C4 Mo1 Ta2 V1 [C2/m], +1% biaxial strain in the (001) plane / r2SCAN / density of states within about 0.2 eV of the Fermi level: 0.378 states/eV per atom / energy relative to the unstrained cell: 4.307 meV/atom / mean in-plane stress, positive in tension: 6.484 GPa
PtPdNi2 [P4mm] / PET-OMat-S (machine-learned potential) / elastic constant C44: 105.7 GPa / Poisson's ratio (Hill average): 0.338 / longitudinal speed of sound in a polycrystal: 4.732 km/s / transverse speed of sound in a polycrystal: 2.340 km/s / elastic Debye temperature: 331.0 K
As6 Ga2 In5 N1 [R3m] / PBE+D3(BJ) / volume: 25 Å³ per atom
In1 N2 Sc1 [C2/m], -0.8% biaxial strain in the (001) plane / PBE / lattice constant a: 10.73 Å / lattice constant b: 3.244 Å / lattice constant c: 5.671 Å / density: 6.393 g/cm³ / mean distance to the nearest neighbour: 2.267 Å / shortest distance from Sc to its first shell of neighbours: 2.237 Å
Ba2 O6 Sn1 Zr1 [Fm-3m] / rev-vdW-DF2 (remark: doubtful) / hole mass (harmonic mean over directions): 1.214 m_e
La2Si2O7 [P21/m], +1.5% biaxial strain in the (001) plane, other dimensions held / r2SCAN (remark: doubtful: two programs disagree under PBEsol) / mean electron effective mass: 1.01 electron masses
Ba3SnTi2O9 [P4/mmm], at 4 GPa / PBE / volume: 13 Å³ per atom
L10 NiFe [P4/mmm] / SCAN / net magnetic moment: 1.7 μB per atom [experiment: Fe0.5Ni0.5 (alloy, Fm-3m): saturation moment per atom 1.56 μB (single crystal, 300 K, disordered, volume magnetization)]
Cd2 Se1 Te1 [R3m] / revPBE+D3(BJ) / lowest optical phonon at the zone centre (negative if imaginary): 25.31 cm⁻¹
LaEuAl8 [Cmmm] / r2SCAN+D3(BJ) (remark: doubtful: it includes the strain energy of another functional's geometry) / formation energy: -0.3 eV per atom
Nb1 S1 Te3 W1 [P3m1] / rev-vdW-DF2 / volume: 24 Å³ per atom
ZrSiO4 [F-43m], on the lattice of GeSiO4 / SevenNet-l3i5 (machine-learned potential) (remark: without LO-TO splitting) / highest zone-center phonon frequency: 1377 cm⁻¹ [experiment: unstrained ZrSiO4 (zircon, tetragonal, I41/amd): highest zone-centre phonon 1008 cm⁻¹ (Raman spectroscopy)]
As2 Cd1 Si1 [I-42d], on the lattice of ZnSiAs2 / r2SCAN / mean distance to the nearest neighbour: 2.351 Å / mean distance from the Cd site to its 4 nearest neighbours: 2.538 Å
Si5Ge4Sn [R3m], at 1 GPa / LDA / volume: 22 Å³ per atom
Fe9 Ni1 Pd1 Pt1 [Amm2] / PBEsol / volume: 12 Å³ per atom
Lu2 Ni3 Si5 [Ibam] / revPBE / formation energy: -0.7 eV per atom
S4 Se2 Sn2 Ti1, nanosheet / WC (remark: doubtful) / electron affinity: 5.8 eV
ZrMn2 Laves phase, +1.5% uniaxial strain along [11-20] / PBE / net magnetic moment: 0.4 μB per atom
Mg1 O2 Sn1 [P4mm] / LDA / formation energy: -1.8 eV per atom
O5 Ta2 [Pmm2], +3% biaxial strain in the (100) plane / PET-OMAD-S+D3(BJ) (machine-learned potential) / energy relative to the unstrained cell: 32.97 meV/atom / mean in-plane stress, positive in tension: 12.97 GPa
In2Al5As5Sb2 [R3m] / GFN1-xTB (tight binding) / lowest optical phonon at the zone centre (negative if imaginary): -51.18 cm⁻¹
Cd1 S3 Se1 Zn3 [R3m], -1% uniaxial strain along [0001] / PET-OMat-S (machine-learned potential) / energy relative to the unstrained cell: 0.678 meV/atom / uniaxial stress, positive in tension: -0.951 GPa
Mo1 S2 Se2 W1 [Pm], -1% biaxial strain in the (001) plane / PBE+D3(BJ) / lattice constant a: 5.504 Å / lattice constant b: 3.182 Å / lattice constant c: 12.56 Å / density: 7.574 g/cm³ / mean distance to the nearest neighbour: 2.438 Å / shortest distance from Mo to its first shell of neighbours: 2.395 Å
KLiTa2O6 [R3] / PBE / volume: 13 Å³ per atom
Ta2NbN3 [P-62m], +2% uniaxial strain along [0001] / PBEsol / density of states within about 0.4 eV of the Fermi level: 0.115 states/eV per atom / energy relative to the unstrained cell: 8.169 meV/atom / uniaxial stress, positive in tension: 11.54 GPa
InAlPSb [Pmm2], on the lattice of InGaPSb / SevenNet-l3i5 (machine-learned potential) (remark: without LO-TO splitting) / highest zone-center phonon frequency: 367 cm⁻¹
bcc Fe / LDA / net magnetic moment: 2.0 μB per atom [experiment: saturation moment per atom 2.2 μB (bcc)]
C4 Ni13 Tb4 [Cmmm] / PBE / formation energy: -0.3 eV per atom
Hf1 Si1 Te1 [P4/nmm] / rev-vdW-DF2 / lowest optical phonon at the zone centre (negative if imaginary): 62.47 cm⁻¹
B2 Hg1 Li1 Si2 [P-3m1], at 3 GPa / revPBE / density of states within about 0.2 eV of the Fermi level: 0.242 states/eV per atom
La2 O6 Pb1 Ti1 [R-3] / PBE+U / theoretical smallest direct gap: 2.365 eV
Ge1 Si1 Sn2 [C2/m] / LAK (remark: doubtful) / density of states within about 0.2 eV of the Fermi level: 0.028 states/eV per atom